First-principles data

Compound & Symmetry & Theory & Remark & Result & experimental value \\
\hline
TlCl (thallium chloride) & Pm-3m & HSE06 & of the electrons alone, at long wavelengths & refractive index 2.15; birefringence 0.000 & refractive index 2.198 (at 750 nm) \\
CrP4 (chromium phosphide) & C2/c & B3LYP & - & spin moment of Cr 1.82 μB & - \\
Fe2MnGa & Fm-3m & vdW-DF-cx & - & volume 11.1 Å³/atom & - \\
tetragonal LaOCl & P4/nmm & r²SCAN & - & formation energy -3.52 eV/atom & formation enthalpy -993.7 kJ/mol (powder, 298 K) \\
Ba2TbNbO6 (barium terbium niobium oxide) & I4/m & r2SCANh & of the electrons alone, at long wavelengths & refractive index 2.07; birefringence 0.0124 & - \\
alabandite (MnS) & - & HSE06+D3 & D3 may have made this false & calculated band gap 2.75 eV & - \\
rock-salt NbC & Fm-3m & r2SCAN+rVV10 & without LO-TO splitting & highest zone-center phonon 519 cm-1 & zone-centre TO phonon 17 THz (zone-centre optical mode, TO and LO not distinguished) \\
Sr-åkermanite (Sr2MgSi2O7) & P-42_1m & r²SCAN & - & lattice constant a 8.010 Å & a = 8.01, c = 5.164 Å (powder X-ray diffraction) \\
CrF2 (chromium fluoride) & P2_1/c & PBE+D3 & D3 may have made this false & lattice constant a 3.651 Å; lattice constant b 4.632 Å; lattice constant c 5.496 Å; cell angle β 121.28 degrees & a = 3.505 Å (diffraction cell quoted from ICSD 31827, on the paper's own axes) \\
Pb4(BO3)2(SO4) & P2_1/c & B3LYP & - & volume 15.8 Å³/atom & volume 14.55 Å³/atom (294 K, diffraction) \\
BaNd2Ti3O10 & P21/m & PBE & of the electrons alone, at long wavelengths & refractive index 2.31; birefringence 0.121 & - \\
CuCrO2 & R-3m & r²SCAN & - & cohesive energy 5.02 eV per atom & - \\
antifluorite Rb2S & - & PBE & - & lattice constant a 7.834 Å & a = 7.665 Å (fluorite or antifluorite type) \\
Na3WO4Cl & P4/nmm & HSE06 & - & calculated least direct gap 6.28 eV & - \\
Ce-Pt compound CePt & Cmcm & PBE+D3 & - & lattice constant a 3.794 Å; lattice constant b 10.955 Å; lattice constant c 4.377 Å & a = 3.884, b = 10.845, c = 4.516 Å (diffraction, on the paper's own axes) \\
lawsonite (CaAl2Si2O7(OH)2·H2O) & Cmcm & rev-vdW-DF2 & - & formation energy -2.49 eV/atom & formation enthalpy -4869.1 kJ/mol for CaAl2Si2O7(OH)2(H2O) (lawsonite, 298 K) \\